First-principles data

| formula | symmetry | case | theory | result | measured |
|---|---|---|---|---|---|
| B2 CaCd | - | - | PBEsol | density ρ 4.728 g/cm3; mean distance to the closest neighbouring atom 3.264 Å; a-axis lattice constant 3.769 Å; mean bond length between the Cd site and its 8 nearest neighbours 3.264 Å | a = 3.83 Å (bcc) |
| rock-salt HfC | Fm-3m | +1.5% uniaxial strain along [001] | PBEsol | density ρ 12.81 g/cm3; mean distance to the closest neighbouring atom 2.298 Å; shortest C nearest-neighbour distance 2.298 Å; longest C bond length in the first coordination shell 2.338 Å; average transverse strain -0.239 % | unstrained HfC (face-centred cubic, Fm-3m): density = 12.7 g/cm³ (theoretical density) |
| tetragonal Sc2PC2 | No. 139 | - | r²SCAN | density ρ 3.784 g/cm3; mean distance to the closest neighbouring atom 1.937 Å; a-axis lattice constant 3.336 Å; c 11.43 Å; mean bond length between the P site and its 2 nearest neighbours 1.745 Å | - |
| rhombohedral CdPdF6 (cadmium palladium fluoride) | No. 148 | - | PBEsol | density ρ 5.072 g/cm3; a-axis lattice constant 5.118 Å | density = 5.16 g/cm³ (LiSbF6 type, X-ray), a = 5.08 Å (powder) |
| monoclinic Ca6As2PI3 | No. 12 | - | PBEsol | density ρ 3.765 g/cm3; mean distance to the closest neighbouring atom 2.966 Å; a-axis lattice constant 7.457 Å; b-axis lattice constant 12.92 Å; c 7.754 Å; conventional unit cell angle β 108.7 deg | - |
| normal spinel magnesium orthostannate | No. 227 | - | PBEsol | density ρ 4.865 g/cm3; mean distance to the closest neighbouring atom 2.006 Å; a-axis lattice constant 8.580 Å; mean bond length between the Sn site and its 4 nearest neighbours 1.976 Å | density = 4.74 g/cm³, a = 8.6 Å (H1_1 (spinel type), diffraction) |
| ZrRuNb2N4 | P-6m2 | - | PBEsol | density ρ 8.501 g/cm3; mean distance to the closest neighbouring atom 2.184 Å; a-axis lattice constant 3.033 Å; c 10.64 Å; mean bond length between the Ru site and its 6 nearest neighbours 2.185 Å | - |
| CaGa2 | P63/mmc | - | PBEsol | density ρ 4.810 g/cm3; mean distance to the closest neighbouring atom 2.755 Å; a-axis lattice constant 4.452 Å; c 7.220 Å; mean bond length between the Ga site and its 10 nearest neighbours 2.983 Å | a = 4.471, c = 7.392 Å (Guinier powder XRD) |
| SnBr4 | I4/mmm | - | PBE+D3(BJ) | density ρ 4.583 g/cm3; mean distance to the closest neighbouring atom 2.602 Å; a-axis lattice constant 5.552 Å; c 10.31 Å; mean first-shell distance ⟨R⟩ for the Br site 2.679 Å | SnBr4 (P21/c): density = 3.7 g/cm³ (298 K) |
| cubic Al3BP4 | No. 215 | - | PBEsol | density ρ 2.487 g/cm3; mean distance to the closest neighbouring atom 2.161 Å; a-axis lattice constant 5.241 Å; average distance d_avg from B to the 4 nearest atoms 2.046 Å; average distance d_avg from Al to the 4 nearest atoms 2.354 Å | - |
| tetragonal HfTaNbN3 (hafnium tantalum niobium nitride) | No. 107 | - | r²SCAN | density ρ 12.35 g/cm3; mean distance to the closest neighbouring atom 2.173 Å; a-axis lattice constant 3.133 Å; c 13.54 Å; mean bond length between the Ta site and its 6 nearest neighbours 2.254 Å | - |
| rhombohedral TiMoGe (titanium molybdenum germanide) | No. 160 | - | PBEsol | density ρ 7.452 g/cm3; mean distance to the closest neighbouring atom 2.622 Å; a-axis lattice constant 3.036 Å; c 18.13 Å; mean bond length between the Ge site and its 6 nearest neighbours 2.698 Å | - |